Computed values

* Ta-Ti-Pd compound TaTiPd₂ in P4mm, no. 99: DFT (PBEsol) elastic stiffness coefficient c13 162.8 GPa, elastic stiffness coefficient c33 244.8 GPa, elastic stiffness coefficient c44 111.9 GPa, Hill-averaged Poisson ratio 0.334, aggregate compressional wave velocity V_P 4.976 km s⁻¹, polycrystalline transverse sound velocity 2.487 km s⁻¹
* BN in F-43m: DFT (r2SCAN) V/N 5.9 Å³ per atom; vs observed: volume = 5.91 Å³/atom (diffraction)
* NaBeAs in P-6m2: DFT (r2SCAN) (remark: doubtful: two programs disagree under PBEsol) mean κ_lat (T = 300 K) 9.768 W/(m K), lattice thermal conductivity perpendicular to the c axis at 300 K 13.18 W/(m K), average κ_L at 300 K (isotopically pure) 9.768 W/(m K)
* BaAuCuZn in R3m: hybrid DFT (HSE06) mean density of states in a window of roughly ±0.2 eV centred on E_F 0.429 states/eV per atom, avg. Fermi velocity v_F 7.059 10⁵ m/s
* Na₂GeCl₄ in Cmmm, no. 65: TM enthalpy of formation -1.47 eV/atom
* MgZn2S3 in I-4m2, +0.75% shear strain between [001] and [110]: r²SCAN0 theoretical smallest direct gap 4.641 eV
* Li₂H₄O₂BrI in Pmm2, no. 25, uniaxial [001] strain of -0.5%: DFT-LDA V/N 12.8 Å³ per atom
* ordered In₀.₂₅Al₀.₂₅Ga₀.₅As in Amm2, no. 38: DD-RSH-CAM+SOC theoretical band gap E_g 1.16 eV
* beryllium mercury selenide (BeHg₄Se₅) in I-4, no. 82, (001) plane strained biaxially by -1%: DFT (PBEsol) V/N 25.6 Å³ per atom
* Ga3NPSb in P3m1, at 4 GPa: DFT (PBEsol) mean density of states in a window of roughly ±0.2 eV centred on E_F 0.205 states/eV per atom
* Ti-V-Co-Sn compound TiV₂Co₆Sn₃ in Immm, no. 71, at p = 4 GPa: DFT (PBEsol) mean density of states in a window of roughly ±0.4 eV centred on E_F 0.960 states/eV per atom, electron spin polarization in an energy window around E_F 9.87 %, maximum local spin moment 1.025 Bohr magnetons
* Zn-Ga compound ZnGa₂ in Fm-3m, no. 225: DFT (PBEsol) polarization-averaged intraband plasma energy 9.379 eV, direction-averaged resistivity scaling figure of merit (ρ_0λ) 7.625 10⁻¹⁶ Ω m²
* lanthanum nickel arsenide (LaNi₂As₂) in P-3m1, no. 164: DFT (r2SCAN) ρ(300 K) 25.6 micro-ohm cm
* indium bismuth sulfide (InBiS₂) in C2/m, no. 12: TM enthalpy of formation -0.51 eV/atom
* Hf-Fe-Ga compound HfFeGa₅ in P4/mmm, no. 123, uniaxial [100] strain of -1.2%: DFT (r2SCAN) c-axis lattice parameter 6.655 Å, calculated density 8.863 g/cm^3, average nearest-neighbour interatomic distance 2.531 Å, shortest center-to-vertex distance in the Ga coordination polyhedron 2.390 Å, maximum distance from Ga to its first-shell neighbors 2.888 Å, mean lateral strain ε_lat 0.266 %
* TiTaCu in P4/nmm, at 6 GPa: hybrid DFT (HSE06) theoretical band gap E_g 0.00 eV